DFT results

crystal	space group	experiment	theory	remark	isotropic aggregate VP [km s⁻¹]	polycrystalline transverse sound velocity [km s⁻¹]	ΘD (elastic) [K]
OsRu2Pd4	C2/m	-	PBEsol	-	5.648	3.080	423.9
CoAl	P213	CoAl (Pm-3m): Debye temperature = 630 K (calorimetric, adiabatic low-temperature calorimetry)	r2SCAN	-	7.330	4.212	612.5
Au2AsPO8	P-4	-	PBEsol	-	4.008	2.391	333.9
Ti3CoIr2Rh3Al3	Imm2	-	PBEsol	-	6.063	3.258	453.3
ordered Hf0.5Ti0.5VO4	Cmmm	-	PBEsol	-	7.886	4.194	636.5
Ca4Ir4RuAu3	P2/m	-	PBEsol	-	4.244	2.166	273.4
Fe5Ni	P-1	-	r2SCAN	-	5.945	3.043	447.7
Al4GaN3As2	P1	-	PET-MAD-S 1.6 (machine-learned potential)	-	7.422	4.235	574.5
HfScMn4Al8	P4/mmm	-	r2SCAN	doubtful	6.303	3.896	513.8
Rb2Li4Ac2Bi3Sb	Cm	-	PBEsol	-	2.803	1.735	179.0
ordered Hf1.5Zr0.5Al	P-3m1	-	HSE06	-	4.643	2.647	322.1
Cu4MoW3O14	P1	-	PBEsol	-	3.925	1.873	273.5
InGaAl4P2Sb4	Cm	-	PET-OMat-S+D3(BJ) (machine-learned potential)	-	4.793	2.663	295.5
LaYRhCu	F-43m	-	PET-OMAD-S (machine-learned potential)	-	3.740	1.587	193.1
Mn2Rh6B	Fm-3m	-	PET-OMat-S (machine-learned potential)	-	5.615	2.797	394.6
MoIr2Co	I4/mmm	-	PBEsol	-	5.731	3.234	450.5
ordered Al0.25Ga0.75P0.5Sb0.5	Pm	-	PBEsol	-	4.947	2.811	322.4
InGa2Al3Sb4P2	P1	-	PET-OMAD-S+D3(BJ) (machine-learned potential)	-	4.529	2.437	275.1
Pd6Zn2B	Fm-3m	-	PET-MAD-S 1.6 (machine-learned potential)	-	4.704	2.378	328.8
V3Se	Pm-3n	-	PET-OMat-S (machine-learned potential)	-	6.096	3.365	472.7
TaRhCu2Ni2	Imm2	-	HSE06	-	5.366	2.750	397.6
Ti3V3Pt2	R32	-	PBEsol	-	5.916	3.263	445.2
TaPtIn	F-43m	-	PET-OMat-S (machine-learned potential)	-	4.170	2.052	250.7
CsFeI3	C2/m	-	r2SCAN	-	1.845	1.002	94.19
Hf2TiCrC4	C2/m	-	r2SCAN	-	7.028	4.254	629.4
Fe5Pd	P2/m	-	r2SCAN	-	5.394	2.573	371.1
Rb3Lu2ScPo6	C2/m	-	PBEsol	doubtful: it relaxed to a cell whose proportions differ from the given one's by over 8%	2.620	1.505	149.6
RbAg2AuSe2	C2/m	-	SG4	-	1.896	1.124	119.8
Ga3Al3SbP2As3	Cm	-	PET-OMAD-S (machine-learned potential)	-	5.263	2.994	349.7
CoAlO4	Cmmm	-	PBEsol	-	8.706	4.693	754.3
MgAlFe2Ni4C2	I4/mmm	-	PBEsol	-	7.396	4.044	615.4
Ba2TaNbO6	Fm-3m	-	SevenNet-l3i5 (machine-learned potential)	-	5.993	3.183	436.6